compound & symmetry & case & method & remark & result & measured \\
\hline
hexagonal Au5Ag & P-62m & - & PET-OMat-S (machine-learned potential) & - & bulk modulus 127 GPa & - \\
B2 TiAu & - & - & HSEsol & - & electronic density of states near the Fermi level (within about 0.2 eV) 0.506 states/eV per atom; spin polarization ratio near the Fermi energy 15.11 %; maximum local spin moment 0.985 Bohr magnetons & TiAu (orthorhombic Pmma): ordered moment = 0.15 μB (for Ti, neutron diffraction) \\
tetragonal PtAg3 & I4/mmm & - & HSE06 & - & V/N 16.9 Å3/atom & - \\
Ba2BiPbS6 & P4/mmm & - & r²SCAN & - & density 5.186 g/cm3; mean nearest-neighbor separation 2.813 angstrom; a-axis lattice constant 5.205 angstrom; lattice constant c 10.44 angstrom; avg. NN distance at the Bi site (2 neighbors) 2.602 angstrom & - \\
monoclinic Cs2KHSe2O8 & C2/m & - & HSE06 & - & ΔHf -1.29 eV atom⁻¹ & - \\
trigonal KZnCoH6 & P312 & - & SevenNet-0+D3(BJ) (machine-learned potential) & doubtful; without LO-TO splitting & maximum zone-center phonon frequency (no LO-TO splitting) 1592 1/cm & - \\
trigonal Ba2PbTe3 & P-3m1 & biaxial ε∥ = +1%, (0001) plane & PBEsol & - & V/N 39.3 Å3/atom & - \\
triclinic PbHgZn2Te2Se2 & P1 & - & MACE-MPA-0 (machine-learned potential) & - & min. optical phonon freq. at Γ (imag. as negative) 27.16 1/cm & - \\